First-principles data

Sr3Zn2Sn2 in Immm by DFT-PBEsol => volume 30.0 Å³/atom
rhombohedral bismuth nickel oxide in R3c, #161 by vdW-DF3-opt2 => volume 11.3 Å³/atom
tetragonal AuAlTiSe4 in I-4, #82 by SCAN => volume 25.2 Å³/atom
tetragonal lithium aluminum diselenide in I4/mcm, #140 by PET-MAD-S 1.6 (machine-learned potential) => volume 21.4 Å³/atom
rhombohedral HgGaSbS in R3m, #160 by SevenNet-l3i5 (machine-learned potential) => volume 28.6 Å³/atom
Pb3Zn5S6Te2 in P3m1 by DFT-PBEsol => volume 26.1 Å³/atom
monoclinic barium bismuth oxide in C2/m, #12 by MACE-MPA-0 (machine-learned potential) => volume 17.2 Å³/atom; vs expt.: volume = 16.35 Å³/atom (diffraction)
trigonal Sc2O2Se in P-3m1, #164 by DFT-HSE06 => volume 14.2 Å³/atom
In7GaSb5As3 in P3m1, at 8 GPa by MACE-MPA-0+D3(BJ) (machine-learned potential) => volume 28.0 Å³/atom
BeHg2Te2Se in Cm by DFT-PBEsol => volume 28.3 Å³/atom
tetragonal InGa2AlAs4 in I-4, #82 by PET-OMat-S (machine-learned potential) => volume 25.1 Å³/atom
tetragonal Mn2CoInN in P4/mmm, #123, biaxially strained by -1% in the (001) plane by DFT-PBEsol => volume 11.1 Å³/atom
rhombohedral La4Zn2Ga in R-3m, #166 by r2SCAN+SOC => volume 28.9 Å³/atom
tetragonal TaMnNi2 in P4/mmm, #123 by PET-OMat-S (machine-learned potential) => volume 12.6 Å³/atom
Fe6Co in R-3m, at 1.5 GPa by DFT-PBEsol => volume 10.9 Å³/atom
rhombohedral Zn2SnSiO6 in R3, #146 by DFT-r2SCAN => volume 9.8 Å³/atom